Simulation summary

With LDA, we obtain for CsCl-type TmCd a formation energy of -0.35 eV/atom.

With RPA, we obtain for B35 FeGe (using the r²SCAN-relaxed structure) a formation energy of -0.04 eV/atom.

Calculations on Sr₂(VO)₃(SeO₃)₅ (space group Pnma) with revPBE+D3 yield a formation energy of -1.60 eV/atom.

Calculations on K₂S (potassium sulfide) (space group Fm3̄m) with revPBE+D3 yield a formation energy of -1.17 eV/atom. Experiment gives it a formation enthalpy of -380.7 kJ/mol, or -1.315 eV/atom (298 K).

Calculations on Ti₅Ge₃ (titanium germanide) (space group P6₃/mcm) with LDA yield a formation energy of -0.78 eV/atom. In experiments on it, the formation enthalpy is -558.4 kJ/mol, or -0.7234 eV/atom (powder, 298 K, Knudsen effusion mass spectrometry).

With BLYP, we obtain for alpha-GeTe a formation energy of -0.10 eV/atom. In experiments on GeTe (R3m), the formation enthalpy is -7.8 kcal/mol (298 K).

Calculations on orthorhombic As₂O₅ with BEEF-vdW, with its ensemble's spread yield a formation energy of -1.01 eV/atom. As measured, it has a formation enthalpy of -918 kJ/mol (298 K).

Calculations on L21 Pd₂MnSn with optB88-vdW yield a formation energy of -0.36 eV/atom.

With revPBE, we obtain for TiNiSb (titanium nickel antimonide) (space group F4̄3m) a formation energy of -0.47 eV/atom.

Calculations on K₂O₂ (potassium oxide) (space group Cmce) with B3LYP yield a formation energy of -1.17 eV/atom. When it is measured, the formation enthalpy is -1.28 eV/atom (298.15 K).

Calculations on chalcopyrite CdSnP2 (space group I-42d) with r²SCAN yield a formation energy of -0.18 eV/atom. In experiments on it, the formation enthalpy is -89.8 kJ/mol, or -0.233 eV/atom.

Calculations on Heusler Pd₂HfIn with r²SCAN+D3 yield a formation energy of -0.75 eV/atom.

Calculations on Ba₂TiGe₂O₈ (space group Cmm2) with r²SCAN+rVV10 yield a formation energy of -2.74 eV/atom.

With revPBE, we obtain for CsCl-type NH₄Cl (space group P4̄3m) a formation energy of -0.50 eV/atom. When NH4Cl (sal ammoniac, Pm-3m) is measured, the formation enthalpy is -75.15 kcal/mol.

With PBE+D3, we obtain for Cs₂TlAgBr₆ (cesium thallium silver bromide) (space group Fm3̄m) a formation energy of -1.05 eV/atom.

With LDA, we obtain for theta-CuAl2 (space group I4/mcm) a formation energy of -0.19 eV/atom. Measurements on CuAl2 (I4/mcm) find a formation enthalpy of -9.75 kcal/mol (298 K).

With r²SCAN+D4, we obtain for RbC8 (space group Fddd) a formation energy of -0.04 eV/atom. As measured, it has a formation enthalpy of -11.6 kcal/mol (298 K).

With vdW-DF-cx, we obtain for orthorhombic CsPbBr₃ a formation energy of -1.31 eV/atom.

Calculations on rock-salt CrN (space group Fm-3m) with optB88-vdW yield a formation energy of -0.68 eV/atom. Experiment gives CrN (Fm-3m) a formation enthalpy of -28.2 kcal/mol (rock salt (B1), 298 K).

With HSE06+D3, we obtain for ThSi2-type BaGe₂ a formation energy of -0.60 eV/atom.

With OFR2, we obtain for Ni₃S₄ (nickel sulfide) (space group Fd3̄m) a formation energy of -0.47 eV/atom. In the lab, it shows a formation enthalpy of -301.2 kJ/mol (298 K).

Calculations on gadolinium orthoferrite (GdFeO₃) with rVV10 yield a formation energy of -2.59 eV/atom. Measurements on it find a formation enthalpy of -1360 kJ/mol (298.15 K, solid-state electrochemical cells and DSC).

With GGA-PBEsol, we obtain for FeB-type ThSi a formation energy of -0.72 eV/atom. When ThSi (Pnma) is measured, the formation enthalpy is -0.653 eV/atom (298 K).

With r²SCAN, we obtain for Tl₂TeBr₆ (space group P4/mnc) a formation energy of -0.70 eV/atom.